Simulation summary

## Al2ZnB6 (space group P6/mmm, No. 191)
AM05 results
density of states within about 0.2 eV of the Fermi level: 0.105 states/eV per atom

## β-GaSe (space group P63/mmc), -1% uniaxial strain along [11-20]
SCAN0 results
calculated smallest direct gap: 2.897 eV
experiment: unstrained GaSe (P63/mmc): smallest direct gap 1.97 eV (powder, diffuse reflectance)

## CrC2 (space group P6/mmm, No. 191)
DFT (LDA) results
remark: not the ground state; doubtful: it relaxed to a cell whose proportions differ from the given one's by over 8%
density of states within about 0.2 eV of the Fermi level: 0.626 states/eV per atom
mean Fermi velocity: 3.962 10⁵ m/s
largest spin moment on one atom: 0.000 μB

## Zr4TiAl3 (space group Fmmm)
SevenNet-l3i5 (machine-learned potential) results
volume: 19.6 Å³/atom

## GaIn3AsSb3 (space group Pm, No. 6)
HSE12s results
calculated band gap: 0.21 eV

## 1T-PtS2, +1% (10-10) biaxial strain
HSE06+D3 results
calculated band gap: 1.36 eV
experiment: unstrained PtS2 (P-3m1): band gap 0.7 eV (powder, quoted from Hulliger)

## ZrNb2GeO8 (space group I-42m, No. 121)
DFT-r2SCAN results
energy of formation: -2.74 eV/atom

## BiAlO3 (space group C2/m, No. 12)
DFT-r2SCAN results
mean electron mass: 0.73 m_e

## HgNaTe (space group C2/m, No. 12)
DFT-PBEsol results
volume: 31.5 Å³/atom

## W2TaS6 (space group Cm, No. 8), uniaxial strain ∥ [010]: -0.8%
r²SCAN+D3(BJ) results
density of states within about 0.2 eV of the Fermi level: 0.294 states/eV per atom
energy relative to the unstrained cell: 0.918 meV/atom
uniaxial stress, positive in tension: -1.854 GPa

## LiYbSe2 (space group R-3m)
BEEF-vdW results
remark: 4f levels left out
hole mass (harmonic mean over directions): 0.702 m_e
shear modulus (Hill average): 27.61 GPa
Young's modulus (Hill average): 68.73 GPa
elastic constant C11: 99.45 GPa
elastic constant C12: 26.37 GPa

## Ag3Pd2Sn (space group C2), at 5 GPa
PET-OMAD-S (machine-learned potential) results
volume: 16.0 Å³/atom